DFT results

ordered Cd0.875Hg0.125Se [P3m1, no. 156] was studied in HSE06, where its computed Eg (direct) equals 1.098 eV.
Within HSE06, GaRhSr [P4/nmm, no. 129] is found to have a D(E) averaged from about 0.2 eV below to about 0.2 eV above EF of 0.159 states/eV per atom.
NbTi2Si2 [P4/mbm, no. 127] was studied in WC, where its lowest Γ-point phonon frequency excluding acoustic modes (imaginary reported as negative) equals 118.7 cm-1.
Within r²SCAN, ordered CdS0.2Se0.2Te0.6 [R3m, no. 160] (+1.6% strain along [0001], no Poisson relaxation) is found to have a computed energy gap of 0.52 eV.
Within HSE06, AlGa3BP5 [R3m, no. 160] (uniaxial [11-20] strain of -0.75%) is found to have a cell length a of 3.739 Å, a lattice parameter c of 46.31 Å, a mass density of 3.588 g cm⁻³, an average distance from each atom to its closest neighbor of 2.239 Å, a minimum first-shell distance around Ga of 2.316 Å and a first-shell Ga bond distance (max.) of 2.359 Å.
ordered Cs0.5Rb0.5H2N [Pm, no. 6] (biaxial ε∥ = -1.5%, (001) plane) was studied in HSE06, where its computed Eg (direct) equals 3.335 eV.
GaGe2SbSe5 [P3m1, no. 156] was studied in r2SCAN+rVV10 (remark: without LO-TO splitting), where its maximum zone-center phonon frequency (no LO-TO splitting) equals 248 cm-1.
Experimentally, Cd0.75Zn0.25O (alloy, Fm-3m) has an optical gap of 2.8 eV. Within PBE0+SOC, ordered Cd0.75Zn0.25O [R3m, no. 160] is found to have a computed energy gap of 1.78 eV.